AgH₇In₂ (R3̄m, #166) / DFT (PBEsol) / calculated Eg 0.0 eV
Al₄Pt₃Ru (P4/mmm, #123) / HSE06 hybrid DFT / average DOS within approximately ±0.2 eV of the Fermi level 0.202 states/eV per atom / isotropic shear modulus μ (Hill approximation) 88.24 GPa / Young's modulus E in the Hill approximation 232.4 GPa / c11 327.9 GPa / c12 144.1 GPa / c13 173.8 GPa
AuRhSb₂Ta₁₂ (Pmm2, #25) / DFT (PBEsol) / average DOS within approximately ±0.4 eV of the Fermi level 0.824 states/eV per atom
CrMnPt6 (P4/mmm), -2% biaxial strain in the (110) plane / r2SCAN meta-GGA / total magnetic moment per atom 0.9 μB/atom
AuIn₂Pd₂ (I4mm, #107) / HSE06 hybrid DFT / calculated Eg 0.0 eV
O₆Si₂Sn (C222, #21), pressure: 5 GPa / SCAN / conduction-band effective mass 0.62 m_0
ClIZr (P1̄, #2) / DFT-LDA (remark: doubtful: it includes the strain energy of another functional's geometry) / E_f -1.7 eV/atom
Ge₂RuZr₂ (P4/mbm, #127), [110] axis strained uniaxially by +1% / AM05 / average DOS within approximately ±0.2 eV of the Fermi level 0.357 states/eV per atom
ordered LaZnSi₀.₂₅Ge₀.₇₅ (C2, #5) / DFT-LDA (remark: doubtful: it includes the strain energy of another functional's geometry) / E_f -0.7 eV/atom
Fe₃Ir₂Ni₆Pd (Pmm2, #25) / HSE06 hybrid DFT / total magnetic moment per atom 1.4 μB/atom
Co₂Hf₃Ni₂Si₅ (Pmm2, #25) / WC / average DOS within approximately ±0.4 eV of the Fermi level 0.592 states/eV per atom
LaMg₂O₆Ta (C2/m, #12) / MACE-MPA-0 (machine-learned potential) / min. optical phonon freq. at Γ (imag. as negative) -131.7 1/cm
TeTi₂ (P6₃/mmc, #194) / r2SCAN+SOC / average DOS within approximately ±0.2 eV of the Fermi level 0.715 states/eV per atom
CaNi₃Si₂ (P6/mmm, #191) / PET-OMat-S (machine-learned potential) (remark: without LO-TO splitting) / ω_max(Γ) 382 1/cm
A15 SnTa₃ / r2SCAN meta-GGA / mean atomic volume 19 A^3/atom; vs lab value: volume = 18.36 Å³/atom (diffraction)
CdSnO3 (R-3c), -1% biaxial strain in the (0001) plane / HSE06 hybrid DFT / calculated smallest valence-to-conduction band gap at the same k-point 2.571 eV / median optical excitation energy 10.11 eV; vs lab value: unstrained CdSnO3 (Pnma): band gap = 3.0 eV (powder)
BaPd2S4 (P21/m), +1.6% biaxial strain in the (001) plane, other dimensions held / r2SCAN meta-GGA / conduction-band effective mass 0.95 m_0
Cl₃CuMg (R3̄, #148) / B3LYP / calculated Eg 4.8 eV
WTiS2Se2 (P-6m2) / DFT-LDA / E_f -1.1 eV/atom
NbNiPt (Pma2) / HISS / average DOS within approximately ±0.4 eV of the Fermi level 0.530 states/eV per atom / near-EF spin polarization 8.67 % / highest spin magnetic moment among all atomic sites 0.941 Bohr magnetons
BiLi₉Sb₂ (Immm, #71), (001) in-plane biaxial strain of -0.75% / DFT (PBEsol) / mean atomic volume 17 A^3/atom
At₂Ca (P3̄m1, #164), (0001) in-plane biaxial strain of +2% / rev-vdW-DF2 / orientationally averaged effective hole mass (harmonic average) 0.485 m_0 / E_strain 3.116 meV per atom / direction-averaged in-plane stress σip (positive for tension) 0.577 GPa
In₄NSb₃ (Pmm2, #25) / r2SCAN meta-GGA / calculated density 5.979 g/cm^3 / mean nearest-neighbour (NN) spacing 2.506 Å / length of lattice vector a 4.337 Å / unit-cell parameter b 8.860 Å / unit cell dimension c 6.060 Å / ⟨d⟩ from the Sb site to its 4 NNs 2.820 Å
Cu₂MoSe₄ (C2, #5) / PBEsol+DMFT / maximum dynamically screened moment of a d shell in the paramagnetic state 0.026 Bohr magnetons / maximum short-time (τ = 0) d-shell moment 1.775 Bohr magnetons / quasi-particle mass in units of the bare band mass 1.047
Co₇V₃ (C2/m, #12), (100) in-plane biaxial strain of -0.5% / r2SCAN meta-GGA / largest V–ligand distance in the first coordination shell 2.711 Å / perpendicular strain ε⊥ along the (100) normal 0.388 %
C₈H₁₂N₄ (P1̄, #2), +2.4% strain along [001], no Poisson relaxation / vdW-DF-cx (remark: doubtful) / conduction-band effective mass 5.46 m_0
AgCaFTe (P4/nmm, #129), [001] axis strained uniaxially by -0.5% / DFT (PBEsol) / mean atomic volume 20 A^3/atom
N₄Ti₄V (I4/m, #87) / PBEsol+DMFT / maximum dynamically screened moment of a d shell in the paramagnetic state 0.660 Bohr magnetons / maximum short-time (τ = 0) d-shell moment 1.961 Bohr magnetons / quasi-particle mass in units of the bare band mass 1.458
HgPbS₂ (P4/mmm, #123), lattice fixed to that of PbCdS₂ / HSE06 hybrid DFT / average DOS within approximately ±0.2 eV of the Fermi level 0.158 states/eV per atom / mean Fermi velocity ⟨vF⟩ 8.543 10⁵ m/s
AlMg₃Sc₄ (P4/mmm, #123) / HSE06 hybrid DFT / mean atomic volume 22 A^3/atom
FeMn₃Ni₆Pd₂ (Pmm2, #25) / MACE-MPA-0 (machine-learned potential) / min. optical phonon freq. at Γ (imag. as negative) 94.81 1/cm
F₆IrK₂ (P3̄m1, #164) / DFT (PBEsol) / total magnetic moment per atom 0.1 μB/atom